{"compound": "zincblende Ga0.75Sc0.25N with 4.17% Gd cation substitution", "system": "no applied stress, one SQS realization with cell contents Ga34Sc12Gd2N48", "method": "r2SCAN+rVV10", "remark": "not checked against measurements", "a lattice parameter [Å]": 4.617}
{"compound": "wz-AlN with a cation-site Sc concentration of 29.2%", "system": "no applied stress, one SQS realization with cell contents Al34Sc14N48", "method": "HSE06 hybrid DFT", "a lattice parameter [Å]": 3.240, "cell parameter c [Å]": 5.003}
{"compound": "wurtzite-phase AlN in which 4.17% of the anions are replaced by carbon and 4.17% by oxygen", "system": "relaxed lattice, Al48C2N44O2 simulation cell", "method": "r2SCAN meta-GGA", "remark": "not checked against measurements", "a lattice parameter [Å]": 3.114, "cell parameter c [Å]": 4.985}
{"compound": "wurtzite AlN with Cr on 33.3% of the cation sites", "system": "stress-free, one quasi-random Al32Cr16N48 cell", "method": "r2SCAN+rVV10", "remark": "not checked against measurements", "a lattice parameter [Å]": 3.176, "cell parameter c [Å]": 4.884}
{"compound": "Mg-Ti co-doped wurtzite GaN with 8.33% Mg and 8.33% Ti on the cation sites", "system": "(0001) layer biaxially strained by -2%, one Ga40Mg4Ti4N48 quasirandom cell, no configurational averaging", "method": "DFT-LDA", "remark": "not checked against measurements", "a lattice parameter [Å]": 3.115, "cell parameter c [Å]": 5.201}
{"compound": "B2 MgLa", "method": "RPBE", "unit-cell parameter a [Å]": 4.017, "experiment": "a = 3.96 Å (diffraction)"}
{"compound": "layered hexagonal (held flat) AlN with B on 8.33% of the cation sites", "system": "clamped to the wurtzite phase's (0001) plane at 0% biaxial strain, one quasi-random Al44B4N48 cell", "method": "DFT-LDA", "remark": "not checked against measurements", "a lattice parameter [Å]": 3.046, "cell parameter c [Å]": 4.505}
{"compound": "wz-GaN with a cation-site Fe concentration of 8.33%", "system": "no applied stress, one SQS realization with cell contents Ga44Fe4N48", "method": "HSE06 hybrid DFT", "remark": "not checked against measurements", "a lattice parameter [Å]": 3.190, "cell parameter c [Å]": 5.180}
{"compound": "ScPtZn", "space_group": "Cmcm", "system": "axes a < c < b", "method": "r2SCAN meta-GGA", "unit-cell parameter a [Å]": 4.231, "unit cell dimension b [Å]": 9.259, "cell parameter along the c axis [Å]": 5.237, "experiment": "a = 4.253, b = 9.184, c = 5.233 Å (single crystal, single-crystal X-ray diffraction, on the paper's own axes)"}
{"compound": "GaN in the zinc blende structure with beryllium occupying 4.17% of the cation sites and oxygen 4.17% of the anion sites", "system": "no applied stress, one SQS realization with cell contents Ga46Be2N46O2", "method": "DFT-LDA", "remark": "not checked against measurements", "a lattice parameter [Å]": 4.437}
{"compound": "wz-Al0.75Sc0.25N with Zr and compensating vacancies on 6.25% and 2.08% of the cation lattice sites, respectively", "system": "(0001) layer biaxially strained by -2%, one Al32Sc12Zr3N48 quasirandom cell, no configurational averaging", "method": "DFT-LDA", "remark": "not checked against measurements", "a lattice parameter [Å]": 3.195, "cell parameter c [Å]": 4.981}
{"compound": "Ni12Ca2As7", "space_group": "P-6, no. 174", "method": "r2SCAN meta-GGA", "unit-cell parameter a [Å]": 9.330, "cell parameter along the c axis [Å]": 3.796}